Computed values

LiInO2 (space group R-3m), +1.5% uniaxial strain along [0001] | LAK | volume: 11.3 Å³/atom
orthorhombic barium orthosilicate | rigid-ion Morse (force field) | volume: 16.5 Å³/atom [experimental value: volume = 15.84 Å³/atom (diffraction)]
trigonal Sc$_2$AlN$_3$ (space group P$\bar{3}$m1) | rSCAN | volume: 10.3 Å³/atom
monoclinic In$_2$O$_3$ (indium(III) oxide) (space group C2/m) | GGA-PBE | volume: 13.8 Å³/atom [experimental value: In2O3 (R-3c): volume = 12.61 Å³/atom (diffraction)]
K3NaCr2O8 (space group P-3m1) | SevenNet-0 (machine-learned potential) | volume: 16.8 Å³/atom [experimental value: volume = 15.97 Å³/atom (diffraction)]
tetragonal ZrSiTe (zirconium silicon telluride) (space group P4/nmm) | MACE-MPA-0 (machine-learned potential) | volume: 23.8 Å³/atom [experimental value: volume = 21.58 Å³/atom (diffraction)]
alpha-PbO2-type magnesium fluoride | revPBE+D3 | volume: 11.4 Å³/atom [experimental value: MgF2 (P42/mnm): volume = 10.88 Å³/atom (diffraction)]
tetragonal Sc$_3$AlN$_4$ (space group P4/mmm) | r²SCAN | volume: 10.7 Å³/atom
tetradymite-type Sb$_2$SeTe$_2$ (space group R$\bar{3}$m) | PBE+D3(BJ) | volume: 29.7 Å³/atom [experimental value: volume = 30.32 Å³/atom (302 K, diffraction)]
Mn6GaBi (space group P-6m2), +1.6% uniaxial strain along [0001] | GGA-PBE | volume: 13.7 Å³/atom
orthorhombic WMoN$_2$ (space group Pmma), +1.2% biaxial strain in the (010) plane | GGA-PBE | volume: 10.3 Å³/atom
monoclinic Y$_2$GaVO$_7$ (space group Cm) | PET-OMat-S+D3(BJ) (machine-learned potential) | volume: 14.6 Å³/atom
tetragonal NbRu$_2$Al (space group P4/mmm) | GGA-PBE | volume: 14.8 Å³/atom [experimental value: NbRu2Al (Fm-3m): volume = 14.43 Å³/atom (diffraction)]
orthorhombic SnSiO$_4$ (space group Pmmm), at 20 GPa | PET-OMat-S (machine-learned potential) | volume: 9.6 Å³/atom
vacancy-ordered double perovskite cesium tellurium iodide | PET-OMat-S (machine-learned potential) | volume: 49.2 Å³/atom
rhombohedral Y$_2$InGaO$_6$ (space group R3), at 12 GPa | PET-OMAD-S (machine-learned potential) | volume: 11.9 Å³/atom
FePtPdNi (space group Pmmm), -3% biaxial strain in the (010) plane | EAM (force field) | volume: 12.6 Å³/atom
tetragonal PbTi$_2$SnO$_6$ (space group P4/mmm), at 4.5 GPa | MACE-MPA-0 (machine-learned potential) | volume: 12.1 Å³/atom
monoclinic Hf$_5$ZrN$_6$ (space group P2/m) | GGA-PBEsol | volume: 11.4 Å³/atom
hexagonal Si$_3$P$_4$ (space group P6$_3$/m), at 4 GPa | optB88-vdW | volume: 21.3 Å³/atom
K2NaAlF6 (space group Fm-3m), -0.75% biaxial strain in the (111) plane | PBE+D3 | volume: 13.9 Å³/atom [experimental value: unstrained K2NaAlF6 (Fm-3m): volume = 13.36 Å³/atom (diffraction)]
monoclinic PdBrCl (space group Cc), -1% uniaxial strain along [100] | rev-vdW-DF2 | volume: 25.0 Å³/atom
cubic Tb$_3$Al (space group Pm$\bar{3}$m), +1% uniaxial strain along [111] | GGA-PBE | volume: 26.8 Å³/atom
trigonal Zn$_2$SSe (space group P3m1), -1% biaxial strain in the (0001) plane | LDA | volume: 20.3 Å³/atom
B13Ge2 (space group R-3m) | r²SCAN | volume: 9.3 Å³/atom
rhombohedral In$_2$Al$_3$N$_2$As$_3$ (space group R3m) | optB88-vdW | volume: 20.3 Å³/atom
orthorhombic Pt$_8$GeSi$_3$ (space group Imm2), at 4 GPa | r²SCAN | volume: 15.1 Å³/atom
orthorhombic MgZn$_2$O$_3$ (space group Cmc2$_1$), -1% biaxial strain in the (010) plane | GGA-PBE | volume: 12.2 Å³/atom
Pb3GeSi2N8 (space group Pm) | GGA-PBEsol | volume: 14.1 Å³/atom
Ir2CoNi5Si8 (space group Pm), -2% uniaxial strain along [010] | GGA-PBE | volume: 12.8 Å³/atom
β-dipotassium carbonate | r²SCAN | volume: 15.5 Å³/atom [experimental value: K2CO3 (P21/c): volume = 15.71 Å³/atom (diffraction)]
tetragonal Ba$_2$NbSnO$_6$ (space group P4/mmm) | BLYP | volume: 15.7 Å³/atom